Zn12Mo (space group Im-3), (310) face; r²SCAN; surface formation energy: 0.88 J/m2
NaHf8Cu4Si8As4Te2Se2Cl (space group I4/mmm); r2SCAN+rVV10; density: 8.24 g cm⁻³; decomposition energy ΔEd (compound minus competing phases): 19 meV atom⁻¹; atomisation energy per atom: 5.30 eV atom⁻¹; N(EF): 0.15 per eV per atom
Co2Mn3As5 (space group P63/mmc), (10-12) face, slab: large; learned potential, on a structure that it relaxed and DFT didn't; hydrogen adsorption energy predicted by a machine-learning interatomic potential on a structure optimised by the potential rather than by DFT: -0.15 eV; sulfur adsorption energy predicted by a machine-learning interatomic potential on a structure optimised by the potential rather than by DFT: -0.49 eV; E_ads(H) − E_ads(S) from an MLIP (MLIP-relaxed structure, no DFT relaxation): 0.34 eV
Ru2SrO6 (space group P-31m); HSE; computed energy band gap: 2.35 eV; vs observed: band gap 0.4 eV (single crystal, 10 K, Ru L3 RIXS)
CsRbBa2Zr2Nb2O12 (space group P-4m2); DD-RSH-CAM with spin-orbit coupling; computed energy band gap: 4.57 eV
Hf10Tl2Ga3C6 (space group P-6m2); r²SCAN; average volume per atom: 16.4 Å³ per atom
MnMgCu9RbSb4S13 (space group C2); HSE (remark: the magnetic order is undecided); net magnetic moment μ: 0.17 μB/atom
Ir3PtPb4O14 (space group C2/m); r²SCAN; average volume per atom: 12.6 Å³ per atom
Ba4CsSi5 (space group Pmmn); r2SCAN+rVV10 (remark: the magnetic order is undecided); maximum magnetic moment on an individual atom: 0.05 μ_B; saturation magnetisation μ_0M_s: 0.01 T; abs((N_↑ − N_↓)/(N_↑ + N_↓)) at EF: 5 %
clinopyroxene magnesium metagermanate; HSE; computed Eg (direct): 4.69 eV; vs observed: MgGeO3 (Pbca): optical gap 5.68 eV (polycrystal, 295 K, diffuse reflectance)
thallium(I) borohydride (space group F-43m); HSE; computed Eg (direct): 4.83 eV
Al4Zr10Hf6C13S7 (space group P3m1); r²SCAN; average volume per atom: 14.5 Å³ per atom
Sn2Cu2Co3Hf3Sc2Sb3 (space group R3m), (0001) face, spin-paired calculation; r²SCAN (remark: may be polar); surface formation energy: 1.56 J/m2
ZrBa4O6 (space group R-3c); r2SCAN0; formation energy per atom: -3.12 eV atom⁻¹
Li2PbMgSn2O8 (space group P43212); HSE; computed Eg (direct): 3.48 eV
Rh3As2Se4 (space group Pbca); r²SCAN; formation energy per atom: -0.59 eV atom⁻¹